Computed values

PdAuCuSn4 (P2/m); r²SCAN; volume: 21.7 Å^3/atom
LiNi2Si (Fm-3m); GGA-PBEsol; near-Fermi-level density of states (DOS, window half-width ≈ 0.4 eV): 0.545 states/eV per atom
PtPd3Te8 (P-3m1), iron atom occupying a palladium lattice site (site 2 of 2), 1 in 9; MACE-MPA-0 (machine-learned potential); substitutional energy: 0.86 eV
ordered NbAs0.125P0.875 (Amm2); HSE; near-Fermi-level density of states (DOS, window half-width ≈ 0.4 eV): 0.155 states/eV per atom
CaPbSn2O6 (Amm2); MACE-MPA-0 (machine-learned potential); formation enthalpy: -1.91 eV/atom
Ta2Te3 (P21/m); r²SCAN+D3(BJ); volume: 26.0 Å^3/atom; vs experiment: Ta2Te3 (C2/m): volume = 25.83 Å³/atom (diffraction)
CaGeO3 (R-3), (11-20) surface, 5.2 Å film; vdW-DF3-opt2 (remark: doubtful: it includes the strain energy of another functional's geometry); surface energy: 0.92 J/m²
Hf2TiSe4Te2 (C2/m), Y substituting for Hf, 1 in 6; HSE06+D3(BJ); near-Fermi-level density of states (DOS, window half-width ≈ 0.4 eV): 0.154 states/eV per atom
Bi2Se3O10 (C2/c), antimony atom occupying a selenium lattice site (3-fold site), 1 in 6; GGA-PBEsol; computed HOMO-LUMO gap: 0.196 eV
IrPt2Sn4 (R-3m); GGA-PBEsol; near-Fermi-level density of states (DOS, window half-width ≈ 0.2 eV): 0.343 states/eV per atom; Voigt–Reuss–Hill shear modulus: 43.20 GPa; Hill Young's modulus EH: 116.8 GPa; single-crystal elastic constant C11: 180.3 GPa; single-crystal elastic constant C12: 119.1 GPa; single-crystal elastic constant C13: 91.68 GPa
InAl5As5Sb (Pm), neutral Sb interstitial, 24-atom cell, from the pure elements; r²SCAN; formation energy: 3.82 eV
CoCu5Al4 (010) surface (C2/m), 7.9 Å film; r²SCAN; electron work function: 4.74 eV